Calculated properties

plutonium manganese silicide PuMn2Si2 (space group I4/mmm, #139)
functional: r2SCAN
largest local spin moment inside an integration sphere: 4.88 Bohr magnetons

FrCdCmSe3 (space group Cmcm, #63)
functional: r2SCAN+rVV10
largest local spin moment inside an integration sphere: 6.76 Bohr magnetons
stabilization energy of the best altermagnetic state over the best competing magnetic state: -5.4 meV per magnetic atom

LiUI6 (space group P-31m)
functional: r2SCAN+rVV10
largest local spin moment inside an integration sphere: 1.43 Bohr magnetons

intermetallic NpNiSn (space group Pnma, #62)
functional: r2SCAN
largest local spin moment inside an integration sphere: 3.65 Bohr magnetons
average spin splitting in the highest 1 eV of occupied states: 0.029 eV
mean spin splitting ⟨ΔEs⟩ of the empty bands (lowest 1 eV): 0.046 eV
maximal spin polarization P of the charge current: 13 %
stabilization energy of the best altermagnetic state over the best competing magnetic state: -1.7 meV per magnetic atom

cesium lutetium manganese selenide CsLuMnSe3 (space group Cmcm, #63)
functional: r2SCAN+rVV10
largest local spin moment inside an integration sphere: 4.11 Bohr magnetons

Bi2ZnNiO6 (space group P21/c)
functional: r2SCAN+U
largest local spin moment inside an integration sphere: 1.66 Bohr magnetons
average spin splitting in the highest 1 eV of occupied states: 0.048 eV
mean spin splitting ⟨ΔEs⟩ of the empty bands (lowest 1 eV): 0.038 eV
maximal spin polarization P of the charge current: 33 %
stabilization energy of the best altermagnetic state over the best competing magnetic state: 19 meV per magnetic atom

rubidium gadolinium copper telluride RbGd2CuTe4 (space group Cmcm, #63)
functional: r2SCAN+rVV10
largest local spin moment inside an integration sphere: 7.02 Bohr magnetons
stabilization energy of the best altermagnetic state over the best competing magnetic state: -3.3 meV per magnetic atom

C4H2N2NiO5S (space group P2_1, #4)
functional: r2SCAN+rVV10
largest local spin moment inside an integration sphere: 1.65 Bohr magnetons
average spin splitting in the highest 1 eV of occupied states: 0.016 eV
mean spin splitting ⟨ΔEs⟩ of the empty bands (lowest 1 eV): 0.006 eV
stabilization energy of the best altermagnetic state over the best competing magnetic state: 0.1 meV per magnetic atom

MnCu8Zn2 (space group P-1)
functional: r2SCAN
largest local spin moment inside an integration sphere: 3.84 Bohr magnetons

intermetallic Ti4Co2Al5 (space group P2/m, #10)
functional: r2SCAN
largest local spin moment inside an integration sphere: 0.74 Bohr magnetons

CeRu4P12 (space group Im-3)
functional: r2SCAN
largest local spin moment inside an integration sphere: 0.69 Bohr magnetons

Sr2YWO6 (space group C2/m)
functional: r2SCAN+U
largest local spin moment inside an integration sphere: 0.42 Bohr magnetons

thallium manganese gold chloride TlMnAuCl6 (space group C2, #5)
functional: r2SCAN+U+rVV10
largest local spin moment inside an integration sphere: 4.38 Bohr magnetons

ordered FeTe0.5Se0.5 (space group P4mm, #99)
functional: r2SCAN+rVV10
largest local spin moment inside an integration sphere: 3.08 Bohr magnetons
stabilization energy of the best altermagnetic state over the best competing magnetic state: -194 meV per magnetic atom

cesium nickel chromium selenide Cs2NiCrSe4 (space group C2/c, #15)
functional: r2SCAN+rVV10
largest local spin moment inside an integration sphere: 1.81 Bohr magnetons

CaCoAgP (space group P4/nmm)
functional: r2SCAN
largest local spin moment inside an integration sphere: 0.60 Bohr magnetons

sodium cadmium uranium selenide Na3Cd2USe6 (space group C2/m, #12)
functional: r2SCAN+rVV10
largest local spin moment inside an integration sphere: 1.35 Bohr magnetons

Ag(IO3)2 (space group P21)
functional: r2SCAN
largest local spin moment inside an integration sphere: 0.48 Bohr magnetons
stabilization energy of the best altermagnetic state over the best competing magnetic state: -3.7 meV per magnetic atom

Ti2NbZn6 (space group P6/mmm)
functional: r2SCAN
largest local spin moment inside an integration sphere: 0.48 Bohr magnetons

intermetallic TiNi5Al4 (space group P4/mmm, #123)
functional: r2SCAN
largest local spin moment inside an integration sphere: 0.45 Bohr magnetons

LaCoIn (space group Pnma)
functional: r2SCAN
largest local spin moment inside an integration sphere: 1.61 Bohr magnetons
stabilization energy of the best altermagnetic state over the best competing magnetic state: -44 meV per magnetic atom

zirconium chromium zinc carbide Zr2Cr4Zn3C3 (space group C2/c, #15)
functional: r2SCAN
largest local spin moment inside an integration sphere: 1.50 Bohr magnetons
stabilization energy of the best altermagnetic state over the best competing magnetic state: -46 meV per magnetic atom

BaF3 (space group Pmmn)
functional: r2SCAN
largest local spin moment inside an integration sphere: 0.46 Bohr magnetons

Na2Ru2O7 (space group C2/m)
functional: r2SCAN
largest local spin moment inside an integration sphere: 0.65 Bohr magnetons

intermetallic Zr2Zn3 (space group Cmcm, #63)
functional: r2SCAN
largest local spin moment inside an integration sphere: 0.26 Bohr magnetons

intermetallic FePt6Al (space group P4/mmm, #123)
functional: r2SCAN
largest local spin moment inside an integration sphere: 3.62 Bohr magnetons

alpha′-NaO5V2
functional: r2SCAN+U
largest local spin moment inside an integration sphere: 0.39 Bohr magnetons
stabilization energy of the best altermagnetic state over the best competing magnetic state: -122 meV per magnetic atom

yttrium manganese tin germanide YMn6Sn4Ge2 (space group P6/mmm, #191)
functional: r2SCAN
largest local spin moment inside an integration sphere: 3.49 Bohr magnetons
stabilization energy of the best altermagnetic state over the best competing magnetic state: -75 meV per magnetic atom
experiment: ordered moment = 2.19 μB (hexagonal, Ge on 2c, single crystal, for Mn, 1.5 K, single-crystal neutron diffraction)

Ta4VS8 (space group P63/mmc)
functional: r2SCAN
largest local spin moment inside an integration sphere: 1.84 Bohr magnetons

calcium plutonium sulfide Ca4PuS5 (space group I4/mmm, #139)
functional: r2SCAN
largest local spin moment inside an integration sphere: 5.11 Bohr magnetons

intermetallic Nb6FeNi (space group Pm-3, #200)
functional: r2SCAN
largest local spin moment inside an integration sphere: 2.46 Bohr magnetons

LiO5SiU (space group C2/c, #15)
functional: r2SCAN+U
largest local spin moment inside an integration sphere: 0.90 Bohr magnetons
average spin splitting in the highest 1 eV of occupied states: 0.003 eV
mean spin splitting ⟨ΔEs⟩ of the empty bands (lowest 1 eV): 0.020 eV
stabilization energy of the best altermagnetic state over the best competing magnetic state: 0.0 meV per magnetic atom